γ-CuI, at 0.5 GPa; LDA; volume: 25.1 Å³ per atom; vs expt.: CuI (F-43m) at ambient pressure: volume = 29.08 Å³/atom (diffraction)
BaTiAs2 in P63/mmc, +1.2% biaxial strain in the (0001) plane; HSE06; volume: 24.8 Å³ per atom
cubic Ti3Ge in Pm-3m; mBEEF; volume: 15.8 Å³ per atom
tetragonal BaCu2Ga2 in I4/mmm; PBEsol; volume: 19.8 Å³ per atom